formula & space group & system & method & remark & result & measured \\
\hline
Sc4InN5 & R-3m & - & DFT-LDA & - & theoretical energy band gap 0.36 eV & - \\
Sr2SeSO2 & Cc, #9 & ε_biax = +1% in the (001) plane & GGA-PBEsol & - & lattice constant a 15.23 Å; cell length b 8.341 Å; lattice parameter c 9.736 Å; mass density 4.166 g/cm3; average distance from each atom to its closest neighbor 2.021 Å; minimum first-shell distance around S 1.707 Å & - \\
ordered Hf0.5Zr0.5Se2 & R-3m, #166 & ε_biax = -1% in the (0001) plane & GGA-PBEsol & - & theoretical energy band gap 0.00 eV & - \\
Co6MoTi & P4/mmm, #123 & - & GGA-PBEsol & - & DOS within ~0.2 eV of E_F 0.931 states/eV per atom & - \\
Mg2SiGeO6 & Cm & - & AM05 & - & harmonic average of the effective mass of holes over crystal directions 2.886 m₀ & - \\
InCu2ScO4 & C2/m, #12 & +3% [001] uniaxial strain & r²SCAN & doubtful & harmonic average of the effective mass of holes over crystal directions 3.391 m₀ & - \\
Mo2Ti & Fmmm, #69 & ε_biax = +0.5% in the (010) plane & GGA-PBEsol & - & DOS within ~0.2 eV of E_F 1.045 states/eV per atom; mean Fermi velocity ⟨v_F⟩ 4.617 10⁵ m/s; energy difference ΔE with respect to the unstrained lattice 0.647 meV/atom; average in-plane stress (tensile positive) 1.631 GPa & - \\
NbMo7N8 & P3m1 & -3% uniaxial strain along [0001], other dimensions held & GGA-PBE & - & DOS within ~0.4 eV of E_F 0.418 states/eV per atom; energy difference ΔE with respect to the unstrained lattice 22.45 meV/atom; longitudinal stress in uniaxial tension (+) or compression (−) -23.69 GPa & - \\
SnHgBr6 & - & atomically thin sheet & LDA+U & doubtful & harmonic average of the effective mass of holes over crystal directions 1.199 m₀ & - \\
SiO2 & I4/mmm & - & GLLB-SC & - & theoretical direct band gap 10.07 eV & SiO2 (P42/mnm): optical gap = 8.75 eV (single crystal, 290 K, optical absorption threshold) \\
cubic cobalt hexafluorozirconate & Fm-3m, #225 & - & MACE-MPA-0 (machine-learned potential) & - & bulk modulus K 82 GPa & - \\
CsMnI3 & P63/mmc & -3.6% biaxial strain in the (0001) plane, other dimensions held & CHGNet 0.3.0 (machine-learned potential) & - & energy difference ΔE with respect to the unstrained lattice 7.500 meV/atom; average in-plane stress (tensile positive) -0.897 GPa & - \\
HfNb3O8 & C2/m & - & PET-OMat-S (machine-learned potential) & - & volume 12.5 A^3/atom & - \\
Ni3Cu3In2 & Pmm2 & - & GGA-PBEsol & - & DOS within ~0.2 eV of E_F 0.515 states/eV per atom & - \\
SnZrSe4 & P2/m, #10 & external pressure of 4 GPa & PBE+D3(BJ) & - & lattice constant a 5.695 Å; cell length b 3.706 Å; lattice parameter c 6.570 Å; mass density 6.300 g/cm3; average distance from each atom to its closest neighbor 2.669 Å; average Zr-site bond length (6 nearest neighbors) 2.671 Å & - \\
Mo2NbSe4 & C2/m, #12 & +1% [001] uniaxial strain & GGA-PBE & - & theoretical energy band gap 0.00 eV & - \\
AlB2N3 & Cm, #8 & +2% [001] uniaxial strain & HSE06@PBE & - & theoretical energy band gap 4.23 eV & - \\
cadmium metastannate & R32, #155 & using the ZnSnO3 cell parameters & r²SCAN & - & harmonic average of the effective mass of holes over crystal directions 1.307 m₀ & - \\
rhombohedral barium titanate & R3m, #160 & external pressure of 15 GPa & GGA-PBE & without LO-TO splitting & ω_max(Γ) 509 1/cm & BaTiO3 (R3m) at ambient pressure: highest zone-centre phonon = 522 cm⁻¹ (single crystal, Raman scattering) \\
Ga2In2P3As & R3m, #160 & +1.5% [0001] uniaxial strain & r²SCAN & - & electron effective mass m* 0.07 m₀ & - \\
Al6N3PAs2 & Cm & -1.5% uniaxial strain along [001] & revPBE+D3(BJ) & - & energy difference ΔE with respect to the unstrained lattice 1.108 meV/atom; longitudinal stress in uniaxial tension (+) or compression (−) -1.604 GPa & - \\
ordered MoS0.5Se1.5 & P3m1, #156 & uniaxially strained by +3.6% along [0001], zero transverse strain & GFN1-xTB (tight binding) & doubtful: it relaxed to a cell whose proportions differ from the given one's by over 8% & theoretical direct band gap 0.440 eV & - \\
NbBiBa2O6 & P4/mmm, #123 & - & WC & - & DOS within ~0.2 eV of E_F 0.115 states/eV per atom & - \\
hexagonal niobium diboride & - & -1% [0001] uniaxial strain & SevenNet-l3i5 (machine-learned potential) & - & volume 9.3 A^3/atom & - \\